Computed values

M'-type yttrium tantalate, -1.2% biaxial strain in the (010) plane | LDA | theoretical band gap E_g 3.86 eV; vs experiment: YTaO4 (P2/c): optical gap = 5.1 eV (at an unstated temperature, from absorption and luminescence, on a powder)